formula  space group  system  method  remark  result  measured
triclinic InMnAgTe3  P1  neutral Ag-site vacancy, 36-atom simulation cell, with respect to the elemental phases  GGA-PBEsol  -  formation energy 0.62 eV  -
trigonal Al3Ga5N7P  P3m1  In substituting for Ga (site 3 of 5), 1 of 15 replaced  r²SCAN  -  substitution energy E_sub 1.27 eV  -
hexagonal PdPtLa2P2  P-6m2  Se substituting for P (next to 3 Pd), 1 of 8 replaced  MGGAC  -  density of electronic states g(E) within roughly 0.4 eV on either side of the Fermi level 0.474 states/eV per atom  -
La2TiIr3Si4  C222  -  r²SCAN  -  unit cell dimension a 5.914 Å; cell length b 5.928 Å; unit-cell edge length c 10.38 Å  -
hexagonal diamond elemental silicon  P63/mmc  (10-11) face, 7.3 Å layer with hydrogen surface passivation  HSE  -  slab thickness between the outermost non-H nuclei 6.431 Å; smallest separation between two non-hydrogen atoms 2.319 Å  -
rhombohedral Au3La3As2PH3  R3  -  r2SCAN+rVV10  -  atomic volume 18.2 Å^3/atom  -
orthorhombic Ti2ZrN4  Cmcm  Ga substituting for Ti, 1 of 12 replaced  optB88-vdW  -  density of electronic states g(E) within roughly 0.4 eV on either side of the Fermi level 0.140 states/eV per atom  -
tetragonal sodium tetrathioantimonate  -  -  DD-r2SCANH  -  theoretical maximum gap around the Fermi energy 4.096 eV; theoretical gap between the highest occupied and lowest unoccupied levels 4.096 eV  -
trigonal Zn3Cd2MgSe6  P3m1  neutral Se-site vacancy (site 2 of 6), 36-atom simulation cell, with respect to the elemental phases  HSE  doubtful: it includes the strain energy of another functional's geometry  formation energy 2.57 eV  -
trigonal Zn2HgCd3S6  P3m1  P substituting for S (site 5 of 6), 1 of 18 replaced  HSE  doubtful  net μ_spin per cell 0.000 μB; largest atomic spin magnetic moment 0.000 μB  -
RbScO2  I-42d  (110) surface, 6.3 Å film  GGA-PBEsol  -  VBM depth below vacuum 4.33 eV  -
hexagonal WTa2N3  P-6m2  (11-20) face, 4.4 Å thick layer  HSE  -  work function φ 4.08 eV  -
TiP2O6F2  P-3m1  sheet, 2 layers  rVV10  -  effective mass of electrons 0.99 m₀  -
tetragonal RbCl2F  P4/mmm  (110) face, 8.4 Å thick layer  r2SCAN+rVV10  -  electron affinity (EA) 3.64 eV  -
Hf2ZrTiN2  Amm2  (010) surface, 3.7 Å film  r²SCAN  -  mean nearest-neighbour (NN) spacing 2.134 Å; vertical distance between the film's topmost and bottommost nuclei 2.827 Å; shortest interatomic distance d_min 2.084 Å  -
double perovskite NbLa2LiO6  -  (010) face, 8.6 Å thick layer  GGA-PBEsol  -  electron affinity (EA) 2.30 eV  -
orthorhombic Ni2GeSi  Pmc21  -  r²SCAN  -  density of electronic states g(E) within roughly 0.2 eV on either side of the Fermi level 0.280 states/eV per atom  -
hexagonal Al3IrCa3Si2  P-62m  (10-10) face, 17.8 Å thick layer  r²SCAN  -  density of electronic states g(E) within roughly 0.2 eV on either side of the Fermi level 0.585 states/eV per atom  -
tetragonal AlAu  I4/mcm  Si substituting for Al, 1 of 16 replaced  HSE  -  density of electronic states g(E) within roughly 0.4 eV on either side of the Fermi level 0.213 states/eV per atom  -
monoclinic rubidium cyanamide (Rb2CN2)  C2/m  B substituting for C, 1 of 7 replaced  HSE  -  theoretical maximum gap around the Fermi energy 2.305 eV; theoretical gap between the highest occupied and lowest unoccupied levels 1.692 eV; net μ_spin per cell 1 μB; largest atomic spin magnetic moment 0.281 μB  -
tetragonal VNbZrCaO8  I-4m2  -  mBJ  doubtful  direction-averaged hole mass m_h (harmonic mean) 8.359 m₀  -
hexagonal Bi2In6Ni  P-62m  (10-10) face, 13.8 Å thick layer  HISS  -  theoretical energy band gap 0.00 eV  -
hexagonal AlPt2Y  P63/mmc  (10-10) face, 11.2 Å thick layer  MVS  doubtful  density of electronic states g(E) within roughly 0.2 eV on either side of the Fermi level 0.538 states/eV per atom  -
double perovskite strontium aluminum tantalate  Fm-3m  -  r²SCAN  -  unit cell dimension a 7.794 Å  a = 7.795 Å (polycrystal)